Simulation summary

Formula, Symmetry, System, Functional, Remark, Calculated band gap Eg [eV], experiment
intermetallic CaLiBi, #139, -, HSE, -, 0.00, -
intermetallic Ti3Cu4, #139, +1% [001] uniaxial strain, HISS, -, 0.00, -
AuPd2, Immm, -, LAK, -, 0.00, -
sodium zinc oxide Na2ZnO2, #166, same cell size and shape as Na2NiO2, r²SCAN+rVV10, -, 0.00, -
NaScGeBr3Cl3, P1, -, LAK, -, 3.17, -
RbCdSbBr3Cl3, #1, -0.8% [100] uniaxial strain, HSE, -, 3.95, -
YSeF, #62, -, r²SCAN, doubtful, 2.84, -
MoTe2, P-6m2, +2% biaxial strain in the (0001) plane, HSE, -, 1.29, "unstrained MoTe2 (2H, P63/mmc): band gap 1.0 eV"
YScSeS, #8, -, r²SCAN+rVV10, -, 0.00, -
calcium rhodium gallium germanide CaRh2GaGe, #107, -, GGA-PBEsol, -, 0.00, -
ordered Mg2In0.5Ga0.5BiN4, #6, -, DD-RSH-CAM, -, 1.69, -
rubidium rhodium oxide RbRhO2, #166, -, B1WC, -, 2.86, -
titanium nickel germanide TiNiGe, #62, -, rSCAN, -, 0.00, -
intermetallic Ti3Pt2Al, #123, -, r²SCAN+SOC, -, 0.00, -
V2Te, I4/mmm, -, GGA-PBEsol, -, 0.00, -
indium gallium aluminum phosphide InGaAlP3, #44, -, HSE, -, 2.25, -
KNaTeCl6, P312, -, HSE, -, 3.88, -
LaSbO3, #160, -, r²SCANh, -, 4.65, -
vanadium oxide VO, #129, -, LDA (VWN), -, 0.00, -
ordered Ga0.5Al0.5P0.75As0.25, #156, -, HSE, -, 1.89, -
strontium tin fluoride SrSnF6, #149, sheared by +1.8% between the [11-20] and [1-100] axes, r²SCANh, -, 7.69, -
Rb4BiAsSb4, #42, -, GGA-PBEsol, doubtful: it relaxed to a cell whose proportions differ from the given one's by over 8%, 0.03, -
ZrTeS4, #10, -, r²SCAN+D3(BJ), -, 1.17, -
Sc6Se3Te2O, C2/m, -, r²SCAN, -, 0.00, -